First-principles data

According to MACE-MPA-0 (machine-learned potential), ZrMoS2 (space group No. 25) has a Hill shear modulus of 79.83 GPa, a Young's modulus E in the Hill approximation of 208.3 GPa, a polycrystalline Poisson's ratio ν (Hill average) of 0.305, a longitudinal acoustic velocity (polycrystalline average) of 6.603 km s⁻¹, a vt (polycrystal) of 3.499 km s⁻¹ and a θD from elastic constants of 462.1 K.
According to DFT-PBEsol, beta-lithium aluminide has a lowest zone-centre optic mode frequency (negative when imaginary) of 273.6 cm-1.
At the WC level, AuNiB (space group No. 31) shows a formation energy of 0.13 eV/atom.
At the DFT-PBE level, Zr2TiNiSi4 (space group No. 6) (-2% uniaxial strain along [010]) shows a density of states within about 0.2 eV of the Fermi energy of 0.519 states/eV per atom, a ΔE vs. the undeformed cell of 3.266 meV/atom and a σ_uniaxial (tensile > 0) of -3.304 GPa.
According to HSE06@PBE, CaSnO2 (space group P4mm) has a computed energy gap of 2.25 eV.
According to DFT (LDA), Hg2Zn5S6Te (space group No. 160) (-2% biaxial strain in the (0001) plane) has a ΔE vs. the undeformed cell of 6.431 meV/atom and an average of the two in-plane principal stresses (tension taken as positive) of -2.431 GPa.
According to DFT (LDA), ordered HfSi0.5Ge0.5 (space group No. 47) has a computed energy gap of 0.00 eV.
At the DFT-PBE level, ordered Mg2Sn0.5Si0.5O4 (space group No. 12) shows a Hill shear modulus of 75.44 GPa, a Young's modulus E in the Hill approximation of 192.6 GPa, a polycrystalline Poisson's ratio ν (Hill average) of 0.277, a longitudinal acoustic velocity (polycrystalline average) of 7.778 km s⁻¹ and a vt (polycrystal) of 4.322 km s⁻¹.
According to PBE+U, KCr3Mn4O12 (space group Im-3) has a unit-cell parameter a of 7.477 Å.
In the lab, CaZrO3 (Pm-3m) shows a volume of 12.99 Å³/atom (diffraction). According to rigid-ion Morse (force field), calcium zirconium oxide (space group No. 8) has a V/N of 13.4 A^3/atom.
In the lab, Y (P63/mmc) at ambient pressure shows a volume of 33.79 Å³/atom (diffraction). At the PET-MAD-S 1.6 (machine-learned potential) level, Y (space group R-3m) (at 6 GPa) shows a V/N of 28.8 A^3/atom.
At the GFN1-xTB (tight binding) level, InGa4AlN6 (space group No. 156) shows a lowest zone-centre optic mode frequency (negative when imaginary) of 47.45 cm-1.
At the PBE+D3(BJ) level, ordered Hf0.5Zr0.5S0.5Se1.5 (space group No. 156) (-1.5% biaxial strain in the (0001) plane) shows a strain component in the direction normal to (0001) of 0.569 %.
According to DFT (LDA), rock-salt ZrN (space group Fm-3m) (remark: without LO-TO splitting) has a highest phonon wavenumber at q = 0 (without LO–TO splitting) of 515 cm-1.
According to PBE+D3(BJ), Ga4O3 (space group No. 11) has a density of states within about 0.4 eV of the Fermi energy of 0.108 states/eV per atom.
At the SevenNet-0 (machine-learned potential) level, ordered Hg0.25Mg0.75S (space group No. 8) shows a formation energy of -1.08 eV/atom.